First-principles data

RbK3Tl2I6 (space group C2) / PET-MAD-S 1.6 (machine-learned potential) / transverse sound velocity v_t of the polycrystalline aggregate: 1.209 km s⁻¹ / Debye temperature derived from elastic moduli: 112.6 K
Th4N4BrF3 (space group I4mm) / DFT-PBEsol / average volume per atom: 17 Å3/atom
Au2GeSTe2 (space group P3m1), in the In2GeSTe2 lattice / DFT-PBEsol (remark: doubtful: a control may not isolate what it is meant to, or may not be quite as described) / near-Fermi-level density of states (DOS, window half-width ≈ 0.2 eV): 0.493 states/eV per atom
LiHg2BSe4 (space group I-4), biaxially strained by +3% in the (001) plane, cell otherwise fixed / optB88-vdW / strain energy E_s: 12.84 meV per atom / average in-plane stress (tensile positive): 2.652 GPa
Ga3Al2AsSb4 (space group Imm2) / DFT-PBEsol (remark: without LO-TO splitting) / maximum zone-center phonon frequency (no LO-TO splitting): 339 cm^-1
Ge4As7N (space group R3), in the Si4As7N lattice / HSEsol / theoretical electronic band gap: 0.0 eV
Fe6AlGaSi4 (space group I4/mmm), +3% uniaxial strain along [001] / DFT-PBEsol / lowest optical phonon frequency at Γ (imaginary shown as negative): 137.8 cm^-1
SrAl2Te4 (space group I422) / DFT-PBEsol / average volume per atom: 32 Å3/atom
SnSSe (space group I41md), uniaxially strained by +0.5% along [110] / DFT (r2SCAN) / average volume per atom: 25 Å3/atom
RuCu3 (space group Pm-3m) / DFT (r2SCAN) / average volume per atom: 12 Å3/atom
B11 TiAu (space group P4/nmm) / DFT-PBEsol / ab-plane ρ × λ: 11.17 10⁻¹⁶ Ω m² / ρ_0 × λ (∥ c): 25.91 10⁻¹⁶ Ω m²
LiHgBiF6 (space group P3), uniaxially strained by +0.5% along [0001] / DFT (r2SCAN) / lowest optical phonon frequency at Γ (imaginary shown as negative): 48.11 cm^-1 / direction-averaged optical dielectric constant: 3.194 / polarization-averaged long-wavelength refractive index: 1.787 / double refraction (n_e − n_o): 0.040
BaPdO3 (space group P63mc) / DFT-PBEsol / stiffness matrix element C33: 199.2 GPa / stiffness matrix element C44: 11.84 GPa / ν_H: 0.321 / speed of sound (longitudinal, polycrystalline): 4.039 km s⁻¹ / transverse sound velocity v_t of the polycrystalline aggregate: 2.072 km s⁻¹ / Debye temperature derived from elastic moduli: 281.4 K
LiAuAl2S4 (space group I-4) / DFT-PBEsol / lowest optical phonon frequency at Γ (imaginary shown as negative): 30.18 cm^-1 / direction-averaged optical dielectric constant: 5.995 / polarization-averaged long-wavelength refractive index: 2.449 / double refraction (n_e − n_o): -0.079
MnPt3 (space group Pm-3m), on the lattice of MnFe3 / LDA+SOC / near-Fermi-level density of states (DOS, window half-width ≈ 0.2 eV): 0.862 states/eV per atom / largest atomic spin magnetic moment: 3.220 μB / maximum magnitude of the site-projected orbital moment: 0.049 μB; vs experiment: unstrained MnPt3 (Cu3Au type, Pm-3m): ordered moment = 3.64 μB (for Mn, ordered state)
NOF (space group P212121) / PET-OMat-S+D3(BJ) (machine-learned potential) / average volume per atom: 16 Å3/atom
PdSe2 (space group P21/c), under biaxial strain of +1% in the (001) plane / optB88-vdW / average volume per atom: 23 Å3/atom; vs experiment: unstrained PdSe2 (Pbca): volume = 21.20 Å³/atom (diffraction)
SrLaAg2Ga2 (space group P-3m1), uniaxially strained by +2.4% along [11-20] / hybrid DFT (HSE06) / theoretical electronic band gap: 0.0 eV
chalcopyrite ZnGeAs2 / HISS / theoretical electronic band gap: 1.4 eV; vs experiment: band gap = 1.15 eV (chalcopyrite, at Γ)
TiHf2B6 (space group P6/mmm) / DFT-PBEsol / stiffness matrix element C33: 469.3 GPa / stiffness matrix element C44: 272.6 GPa / ν_H: 0.132 / speed of sound (longitudinal, polycrystalline): 8.082 km s⁻¹ / transverse sound velocity v_t of the polycrystalline aggregate: 5.262 km s⁻¹ / Debye temperature derived from elastic moduli: 816.1 K
Sr2Pd3O5 (space group Cmmm) / hybrid DFT (HSE06) (remark: doubtful) / theoretical lowest direct band-gap energy E_dir: 1.069 eV
FrCsTiCl6 (space group F-43m) / DFT-PBEsol (remark: doubtful) / hole effective mass (harmonic mean over directions): 2.221 mₑ
Sr2RuGa (space group R3m) / hybrid DFT (HSE06) (remark: without LO-TO splitting) / maximum zone-center phonon frequency (no LO-TO splitting): 245 cm^-1
MnAl (space group P4/mmm), P = 15 GPa / BEEF-vdW / degree of spin polarisation around E_F: -84.32 % / largest atomic spin magnetic moment: 1.803 μB; vs experiment: MnAl (τ, P4/mmm) at ambient pressure: ordered moment = 1.94 μB (for Mn)